zinc-blende GeSi in F-43m was studied in evGW0, where its calculated band gap equals 1.3 eV. Experimentally, Si0.5Ge0.5 (alloy, amorphous) has an optical gap of 1.45 eV (film, hydrogenated a-Si,Ge:H, about 50 at.% Ge, glow discharge, Tauc plot). wurtzite InSb was studied in hybrid DFT (HSE06), where its calculated band gap equals 0.4 eV. Measurements on InSb (F-43m) find a band gap of 0.16 eV. Within hybrid DFT (HSE06), Ca₂PCl in Fd3̄m, #227 is found to have a calculated band gap of 2.4 eV. ordered LiMg₀.₂₅Zn₀.₇₅N in P4̄3m, #215 was studied in hybrid DFT (HSE06), where its calculated band gap equals 2.4 eV. Within hybrid DFT (HSE06), phenacite-type Li₂WO₄ is found to have a calculated band gap of 6.8 eV. Measurements on Li2WO4 (R-3) find an optical gap of 4.1 eV (direct-transition Tauc fit, Kubelka-Munk Tauc plot). Mg₃Ga₂P₄ in R3̄m, #166 was studied in DFT (r2SCAN), where its calculated band gap equals 0.1 eV. Within an optimally tuned hybrid with spin-orbit coupling, AcZrO₂N in Pnma, #62 is found to have a calculated band gap of 2.5 eV. HgHfO₃ in P1̄, #2 was studied in hybrid DFT (HSE06), where its calculated band gap equals 4.0 eV. Within G0W0 with spin-orbit coupling, Cs4Te3Se in Cmmm is found to have a calculated band gap of 1.9 eV. Within hybrid DFT (HSE06), NiHfF₇ in P2₁, #4 is found to have a calculated band gap of 3.1 eV. Within r2SCAN+rVV10, Mg₄As₂Te in Fd3̄m, #227 is found to have a calculated band gap of 1.7 eV. Sr₁₆Sn₇TeO₃₂ in P2/m, #10 was studied in r2SCANh, where its calculated band gap equals 2.5 eV. Ba₂GaTaO₆ in P6₃mc, #186 was studied in hybrid DFT (HSE06), where its calculated band gap equals 5.4 eV. ScRhO₃ in Ibca, #73 was studied in HSEsol, where its calculated band gap equals 2.3 eV. PbLaMgTaO₆ in R3, #146 was studied in DD-r2SCANH with spin-orbit coupling, where its calculated band gap equals 5.1 eV. AgIn₃As₂S₂ in P4̄m2, #115 was studied in HSE06+D3, where its calculated band gap equals 0.8 eV.